Computed values

rhombohedral MnSeO4 [R-3], (0001)-oriented surface / HSE06, as a correction to r2SCAN+U+rVV10 / ionisation energy calculated with HSE06: 9.68 eV / electron affinity χ of the lowest-energy surface calculated with HSE06: 5.89 eV
cubic CoAsTe [P2_13] / r2SCAN+rVV10 / density: 8.18 g cm⁻³ / E_hull (compound itself excluded from the hull): 30 meV per atom / atomization energy per atom: 3.74 eV/atom
cubic OsBe4Ge [F-43m] / r2SCAN / magnetic moment per atom: 0.00 μB per atom
Sr2GaTaO6 [I4/m] / HSE06 / calculated min. direct gap: 5.68 eV / calculated SOC-corrected band gap: 5.59 eV
Hf2TaNbC4 [I-4m2], (001) surface / r2SCAN / E_surf: 1.71 J m⁻²
WNiP [P-62m] / r2SCAN / atomic volume: 12.2 Å3/atom
triclinic La6PtBr10 [P-1] / r2SCAN+rVV10 / atomic volume: 33.2 Å3/atom
P2O5 [P321] / r2SCAN / atomic volume: 10.0 Å3/atom [experiment: P2O5 (Pnma): volume = 11.69 Å³/atom (diffraction)]
UMo6S8 [R-3] / r2SCAN / density: 6.47 g cm⁻³ / E_hull (compound itself excluded from the hull): -53 meV per atom / atomization energy per atom: 5.21 eV/atom / electronic DOS g(EF): 0.34 per eV per atom
Co3Si [P63/mmc], (30-31) surface / r2SCAN / workfunction: 4.62 eV
orthorhombic ScTi3N4 [Cmmm] / r2SCAN / atomic volume: 9.9 Å3/atom
T2-MgAl2C2 / r2SCAN / atomic volume: 11.4 Å3/atom [experiment: volume = 11.49 Å³/atom (298 K, diffraction)]
rhombohedral Cs2Y3BO4N2 [R-3m] / r2SCAN0 / calculated bandgap: 4.03 eV
orthorhombic Pd5Sn [Cmmm] / r2SCAN / density: 11.53 g cm⁻³ / E_hull (compound itself excluded from the hull): 6 meV per atom / atomization energy per atom: 4.31 eV/atom / electronic DOS g(EF): 0.48 per eV per atom
monoclinic GdYSiO5 [P2_1/c] / HSE06 (remark: the magnetic order is undecided) / magnetic moment per atom: 0.00 μB per atom
hexagonal HfN [P6_3/mmc], spin polarisation off / r2SCAN / density: 13.55 g cm⁻³ / atomization energy per atom: 7.34 eV/atom / electronic DOS g(EF): 0.167 per eV per atom [experiment: HfN (Fm-3m): density = 13840 kg/m³; HfN (NaCl type, Fm-3m): cohesive energy = 8.03 eV per atom]